Calculated properties

1. AsO3Pb (Fm-3m, No. 225): DFT (PBE) average volume per atom 13.1 Å3/atom
2. rock-salt SeY (Fm-3m, No. 225), at 1 GPa: DFT (PBEsol) average volume per atom 22.8 Å3/atom; vs measured: SeY (Fm-3m) at ambient pressure: volume = 23.19 Å³/atom (diffraction)
3. HfSe2, sheet: rev-vdW-DF2 electron affinity 5.03 eV
4. AlGaP2 (R3m, No. 160), on the lattice of GaAlAs2: PET-OMat-S (machine-learned potential) second-order elastic constant C44 39.48 GPa, Poisson's ratio (Voigt–Reuss–Hill average) 0.121, longitudinal sound velocity vl (polycrystalline) 5.990 km/s, polycrystalline shear wave velocity 3.932 km/s, θD^el 446.5 K
5. AgCo2Ni (I4/mmm, No. 139): SevenNet-l3i5 (machine-learned potential) (remark: without LO-TO splitting) top zone-centre optical mode 265 cm⁻¹
6. FeMnPt2 (I-4m2, No. 119), -1.5% uniaxial strain along [001]: RPBE theoretical bandgap energy 0.00 eV
7. CdCl2-type Cl2Ni: B3LYP theoretical bandgap energy 3.89 eV; vs measured: band gap = 4.7 eV
8. C15 Cr2Nb, +2.4% biaxial strain in the (001) plane: r2SCAN meta-GGA density of states within about 0.2 eV of the Fermi energy 0.905 states/eV per atom
9. LiNbO3-type MgO3Si, -2.4% uniaxial strain along [1-100], other dimensions held: rigid-ion Morse (force field) E_strain 7.263 meV/atom, axial stress under uniaxial loading (tensile positive) -11.27 GPa
10. Cl4Hf (P2/c, No. 13), +1% uniaxial strain along [001]: PBE+D3(BJ) maximum first-shell bond length around chlorine 2.645 Å, mean transverse strain ε_trans -0.268 %
11. AlNi (Amm2, No. 38), started as Amm2: DFT (PBE) average volume per atom 12.5 Å3/atom; vs measured: AlNi (Pm-3m): volume = 11.96 Å³/atom (diffraction)
12. CoFeP (Amm2, No. 38): RPBE net magnetization 0.70 Bohr magnetons per atom
13. GaInSe2Te (Cm, No. 8): optB88-vdW density of states within about 0.2 eV of the Fermi energy 0.206 states/eV per atom
14. NiPS3 (C2/m, No. 12): r2SCAN meta-GGA (remark: not the ground state) highest spin magnetic moment among all atomic sites 1.365 μB; vs measured: ordered moment = 1.05 μB (monoclinic layered honeycomb, for Ni, quoted from earlier experiment)
15. CaGe3S2Se2 (P4/mmm, No. 123): PET-MAD-S 1.6 (machine-learned potential) bulk modulus B0 63 GPa
16. C4TaTi2V (C2/m, No. 12), -1.5% biaxial strain in the (001) plane: GFN1-xTB (tight binding) E_strain 7.994 meV/atom, average in-plane stress (tensile positive) -10.53 GPa
17. matlockite ClFPb, at 4 GPa: DFT (PBEsol) average volume per atom 19.4 Å3/atom; vs measured: ClFPb (P4/nmm) at ambient pressure: volume = 20.31 Å³/atom (diffraction)
18. HfLi2O3 (C2/m, No. 12): AM05 electron band mass 0.84 m0
19. BaHfO6SrTi (P4/nmm, No. 129): DFT (PBE) (remark: doubtful) electron band mass 0.69 m0
20. SeTeZn2 (Pm, No. 6), -0.75% biaxial strain in the (001) plane: PET-OMat-S+D3(BJ) (machine-learned potential) average volume per atom 25.1 Å3/atom
21. TiWS2Te2 (P-6m2), at 1 GPa: DFT-LDA density of states within about 0.2 eV of the Fermi energy 0.765 states/eV per atom
22. Al2CoRh (P4/mmm, No. 123), +1.5% uniaxial strain along [100]: MACE-MPA-0 (machine-learned potential) (remark: without LO-TO splitting) top zone-centre optical mode 349 cm⁻¹
23. L10 AuNi, spins ferromagnetic: DFT (PBE) density ρ 14.78 g cm⁻³, nearest-neighbor distance averaged over all atoms 2.663 Å
24. Hf2WMoN4 (C2/m), at 4.5 GPa: r2SCAN meta-GGA density of states within about 0.2 eV of the Fermi energy 0.231 states/eV per atom